First-principles data

| Formula | Space group | Functional | Remark | Volume [Å³/atom] | lab value |
|---|---|---|---|---|---|
| orthorhombic Pd5Ag3 | Fmmm, orthorhombic | DFT (r2SCAN) | - | 15.7 | - |
| Pt3Ag2 | I4/mmm | DFT (r2SCAN) | - | 16.0 | - |
| monoclinic Ba4In4AsP3 | Pm, monoclinic | DFT-PBEsol | - | 29.6 | - |
| orthorhombic Rh3GeBi2 | Cmc21, orthorhombic | MACE-MPA-0 (machine-learned potential) | - | 19.4 | - |
| Cd3S2Te | P3m1 | Stillinger-Weber (force field) | - | 27.6 | - |
| monoclinic Ga4Ge4Te3S | Pm, monoclinic | PET-OMat-S+D3(BJ) (machine-learned potential) | - | 26.4 | - |
| AgHgSCl | Pmma | BEEF-vdW | - | 28.0 | - |
| Pb4S3Se | Pmmn | hybrid DFT (HSE06) | - | 27.3 | - |
| monoclinic Sc2Hf2N3 | C2/m, monoclinic | DFT (r2SCAN) | - | 13.2 | - |
| cubic Fe8Co4Si3Ge | P-43m, cubic | DFT (r2SCAN) | - | 11.0 | - |
| monoclinic HfZrTiSe6 | Cm, monoclinic | r2SCAN+D3(BJ) | - | 24.2 | - |
| monoclinic InGa5Te3Se3 | Cm, monoclinic | r2SCAN+D3(BJ) | - | 28.5 | - |
| trigonal Cs2CaCdI6 | P-3m1, trigonal | PET-OMat-S (machine-learned potential) | - | 47.3 | - |
| monoclinic RbAgCl3 | C2/c, monoclinic | DFT-PBEsol | - | 30.0 | - |
| monoclinic Mg2Al3GaTe8 | C2, monoclinic | hybrid DFT (HSE06) | - | 32.7 | - |
| NbCo3 | Fmmm | MACE-MPA-0 (machine-learned potential) | - | 12.4 | - |
| orthorhombic Cr2O3 | Immm, orthorhombic | rigid-ion Morse (force field) | not the ground state | 10.2 | Cr2O3 (R-3c): volume 9.62 Å³/atom (diffraction) |
| Mn2Fe5 | P-1 | DFT (r2SCAN) | - | 12.7 | - |
| monoclinic Ag2In3Sn2 | C2/m, monoclinic | PET-OMat-S (machine-learned potential) | - | 25.0 | - |
| rhombohedral Pt6Zn8Al | R-3, rhombohedral | DFT (r2SCAN) | - | 16.0 | - |
| cubic SrTiF6 | Fm-3m, cubic | DFT (r2SCAN) | - | 19.7 | - |
| As2Se3 | Pnma | DFT (r2SCAN) | - | 26.3 | As2Se3 (P21/c): volume 25.62 Å³/atom (diffraction) |
| orthorhombic Ta6Mo3W2Co | Immm, orthorhombic | DFT (r2SCAN) | - | 16.3 | - |
| orthorhombic Ti4FeNi | Cmmm, orthorhombic | DFT (r2SCAN) | - | 14.2 | - |
| tetragonal ZrCuSiP | P4/nmm, tetragonal | DFT (r2SCAN) | - | 15.2 | - |
| cubic Cs2KMoCl6 | Fm-3m, cubic | MACE-MPA-0+D3(BJ) (machine-learned potential) | - | 31.7 | - |
| trigonal AgCu2 | P-3m1, trigonal | DFT (LDA) | - | 12.9 | - |
| monoclinic RbHgBr3 | C2/m, monoclinic | DFT (r2SCAN) | - | 37.2 | - |
| orthorhombic CaAu2Al | Cmcm, orthorhombic | PET-OMat-S (machine-learned potential) | - | 21.2 | - |
| monoclinic ScIn3Ga2Al4N10 | C2, monoclinic | PET-MAD-S 1.6 (machine-learned potential) | - | 12.4 | - |
| orthorhombic Cu2ZnPbS4 | Pmn21, orthorhombic | DFT-PBEsol | - | 20.2 | - |
| orthorhombic Zr2VGe6 | C222, orthorhombic | SG4 | - | 16.5 | - |